Calculated properties

[PET-OMAD-S+D3(BJ) (machine-learned potential)] C12H14Ru (space group P212121, orthorhombic), at 1.5 GPa: mean atomic volume = 7.3 Å3/atom [measured: C12H14Ru (P212121) at ambient pressure: volume = 8.68 Å³/atom (100 K, diffraction)]
[DFT-PBEsol] SnPb5S6 (space group P2/m, monoclinic): mean atomic volume = 25.4 Å3/atom